First-principles data

formula; symmetry; case; theory; result; measured
rhombohedral intermetallic Gd2Rh3Al; R-3m, rhombohedral; 5 GPa; rVV10+U; computed band-gap energy 0.0 eV; -
monoclinic zirconium titanium germanide (Zr2Ti3Ge4); P2_1/c, monoclinic; 8 GPa; PET-MAD-S 1.6 (machine-learned potential); V/N 16 Å³/atom; -
tetragonal intermetallic Mo4Ir; I4/m, tetragonal; -; GGA-PBEsol; V/N 15 Å³/atom; -
reidite (ZrSiO4); I4_1/a, tetragonal; +1.5% (110) biaxial strain, out-of-plane dimension fixed; HSE06 hybrid DFT; "computed smallest direct gap 6.027 eV; reciprocal of the direction-averaged inverse hole effective mass 1.619 m_e; strain-induced change in total energy 6.904 meV atom⁻¹; ⟨σ∥⟩ (tension positive) 7.824 GPa"; -
PtCuGaMg; F-43m; -; mBEEF; V/N 14 Å³/atom; -
hexagonal tantalum phosphide (TaP); P6_3mc, hexagonal; -; r²SCAN+rVV10; V/N 19 Å³/atom; -
cubic perovskite SrWO3; -; -; GGA-PBEsol; "a-axis lattice constant 3.972 Å; density ρ 8.462 g/cc; average nearest-neighbor distance ⟨dNN⟩ 2.151 Å"; -
Au7Cu2; P-31m; -; EAM (force field); bulk modulus B 162 GPa; -
cubic mercury indium oxide (HgIn2O4); Fd-3m, cubic; -; DFT-LDA; ΔEf -1.5 eV/atom; -
orthorhombic intermetallic Ir2Sn; Pnma, orthorhombic; -; N12; density of electronic states g(E) within roughly 0.4 eV on either side of the Fermi level 0.573 states/eV per atom; -
triclinic C6H3F5O3Se; P-1, triclinic; -; HSE06+D3(BJ); lowest zone-center optical phonon frequency (negative if imaginary) 18.71 cm^-1; -
trigonal Ti3S3Se2Te; P3m1, trigonal; -; MS1; density of electronic states g(E) within roughly 0.2 eV on either side of the Fermi level 0.275 states/eV per atom; -
tetragonal intermetallic CrPd2Ag; P4/mmm, tetragonal; 4 GPa; GGA-PBEsol; relative volume variation -2.304 %; -
Ni5Al6; Immm; -; HSE06 hybrid DFT; density of electronic states g(E) within roughly 0.4 eV on either side of the Fermi level 0.291 states/eV per atom; -
triclinic strontium calcium gallium phosphide (Sr2CaGa2P4); P1, triclinic; [100] axis strained uniaxially by +1.5%; r2SCAN meta-GGA; V/N 24 Å³/atom; -
triclinic ordered Cs0.5Rb1.5Cd2OS2; P1, triclinic; using the CsRb3Cd4O2Se4 cell parameters; GW (G₀W₀@r²SCAN); computed band-gap energy 2.7 eV; -
tetragonal intermetallic Ni3Pt4Cu; P4/mmm, tetragonal; -; DFT-LDA; "density of electronic states g(E) within roughly 0.2 eV on either side of the Fermi level 1.580 states/eV per atom; spin polarisation of the electronic states near the Fermi level -27.37 %; largest atomic spin magnetic moment 0.554 μB"; -
monoclinic gallium fluoride (Ga2F3); C2/m, monoclinic; -; GGA-PBEsol; V/N 14 Å³/atom; -
tetragonal intermetallic TiNiZn5; P4/mmm, tetragonal; (001)-plane biaxial strain: +2.4%; MS1; density of electronic states g(E) within roughly 0.2 eV on either side of the Fermi level 0.373 states/eV per atom; -
In4Ga2AlAs7; C2; +1.6% biaxial strain in the (001) plane; HSE06 hybrid DFT; V/N 26 Å³/atom; -
tetragonal intermetallic NbCu; P4/mmm, tetragonal; -; LAK; "density of electronic states g(E) within roughly 0.2 eV on either side of the Fermi level 0.894 states/eV per atom; average Fermi velocity 4.831 10⁵ m/s"; -
trigonal rubidium iridium sulfide (RbIrS2); P-3m1, trigonal; -; HSE06 hybrid DFT; "computed smallest direct gap 2.538 eV; G_Hill 43.55 GPa; polycrystalline Young's modulus (Hill) 110.2 GPa; elastic constant C11 168.1 GPa; elastic constant C12 54.57 GPa; elastic constant C13 37.23 GPa"; -
pyrochlore Bi2Ir2O7; -; [111] axis strained uniaxially by +1.6%; HLE17; density of electronic states g(E) within roughly 0.4 eV on either side of the Fermi level 0.375 states/eV per atom; -
monoclinic ordered InGaS0.5Se2.5; Cm, monoclinic; -; PET-MAD-S 1.6+D3(BJ) (machine-learned potential); lowest zone-center optical phonon frequency (negative if imaginary) -67.51 cm^-1; -
Al13C2; R-3m; -; HISS; computed band-gap energy 0.0 eV; -
orthorhombic HfZr2PtAu2Al3; Amm2, orthorhombic; -; OFR2; ΔEf -0.8 eV/atom; -
cubic strontium cobalt tantalum oxide (Sr2CoTaO6); Fm-3m, cubic; -; r2SCAN meta-GGA; computed band-gap energy 1.6 eV; -
RuCu4Al2; I4mm; -; MACE-MPA-0 (machine-learned potential); "elastic constant C44 0.99 GPa; isotropic Poisson ratio (VRH) 0.458"; -
monoclinic MgP2O6; C2/m, monoclinic; -; CHGNet 0.3.0+D3(BJ) (machine-learned potential); V/N 11 Å³/atom; -
orthorhombic ScHfNO2; I2_12_12_1, orthorhombic; +2% (001) biaxial strain, out-of-plane dimension fixed; HSE06 hybrid DFT; "average nearest-neighbor distance ⟨dNN⟩ 2.098 Å; minimum distance from Hf to its nearest neighbors 2.061 Å; distance from hafnium to the furthest atom in its first coordination sphere 2.205 Å"; -
triclinic intermetallic Pd2Li13; P-1, triclinic; -; HSE06 hybrid DFT; density of electronic states g(E) within roughly 0.4 eV on either side of the Fermi level 0.309 states/eV per atom; -
rhombohedral gallium sulfide (Ga2S3); R-3m, rhombohedral; 4.5 GPa; PET-OMAD-S+D3(BJ) (machine-learned potential); V/N 16 Å³/atom; Ga2S3 (Cc) at ambient pressure: volume = 21.34 Å³/atom (294 K, diffraction)